DFT results

crystal & symmetry & system & functional & remark & result & lab value \\
\hline
Mg3La4Ge & P4/mmm & Cd substituting for Mg (14-fold site), 1 in 12 & r2SCAN meta-GGA & - & substitutional energy -0.53 eV & - \\
BaNb4O6 & Cmmm & C substituting for O (4-fold site), 1 in 18 & HSE06 hybrid DFT & doubtful: it includes the strain energy of another functional's geometry & substitutional energy 5.07 eV & - \\
ordered FeGa0.25Al0.75 & Pmmm & Fe-site Zn (ZnFe) (next to 6 Al and 2 Ga), 25% Zn doping & GGA-PBEsol & - & electronic density of states near the Fermi level (within about 0.4 eV) 0.900 states/eV per atom; cell spin magnetic moment 0.000 μ_B; largest atomic spin magnetic moment 0.000 μ_B; spin polarisation in the vicinity of the Fermi level -3.01 % & - \\
Ba2SrGa(1 1 0) & P4/mmm & 11.6 Å thin film & HSE06 hybrid DFT & - & calculated band gap 0.00 eV & - \\
AgCu2Zn3(1 1 0) & P4/mmm & 8.0 Å thin film & SevenNet-l3i5 (machine-learned potential) & - & specific surface energy 1.02 J m-2 & - \\
SrSiV2O8(10-10) & P-3 & 13.8 Å thin film & BEEF-vdW & - & calculated minimum direct energy gap 2.825 eV & - \\
angelellite (Fe4As2O11) & P-1 & - & GGA-PBEsol & not the ground state; doubtful: the moment doesn't fit the electron count, so bands are partly filled on this k-mesh & electronic density of states near the Fermi level (within about 0.4 eV) 0.477 states/eV per atom; spin polarisation in the vicinity of the Fermi level -49.44 %; largest atomic spin magnetic moment 3.785 μ_B & ordered moment 4.37 μB (for Fe, neutron powder diffraction) \\
TiAuZn2(1 1 0) & F-43m & 6.6 Å thin film & HSE06 hybrid DFT & - & WF 4.40 eV & - \\